Experimentally, CdS (F-43m) has a highest zone-centre phonon of 246 cm⁻¹ (film, 4.1 nm, 100 K, in situ resonant Raman). Calculations on zinc-blende CdS with PBE+D3(BJ) (remark: without LO-TO splitting) yield an ω_max(Γ) of 233 1/cm.

With PET-MAD-S 1.6 (machine-learned potential), we obtain for Hf1 Mo1 S5 in #107 (remark: without LO-TO splitting) an ω_max(Γ) of 500 1/cm.

With GGA-PBE, we obtain for Cd2 S1 Se1 in #115 (remark: without LO-TO splitting) an ω_max(Γ) of 241 1/cm.

With PET-OMat-S (machine-learned potential), we obtain for NiCoB2 in Pmn21 (remark: without LO-TO splitting) an ω_max(Γ) of 723 1/cm.

With MACE-MPA-0+D3(BJ) (machine-learned potential), we obtain for Nb1 O6 Pb2 Sc1 in #123 (remark: without LO-TO splitting) an ω_max(Γ) of 734 1/cm.

With r²SCAN, we obtain for As5 In6 P1 in #156 (+2.4% biaxial strain parallel to (0001)) (remark: without LO-TO splitting) an ω_max(Γ) of 309 1/cm.

With GGA-PBE, we obtain for InGaPAs in R3m (-0.75% biaxial strain in the (0001) plane) (remark: without LO-TO splitting) an ω_max(Γ) of 327 1/cm.

With GGA-PBE, we obtain for Ga1 In1 Sb2 in #156 (remark: without LO-TO splitting) an ω_max(Γ) of 195 1/cm.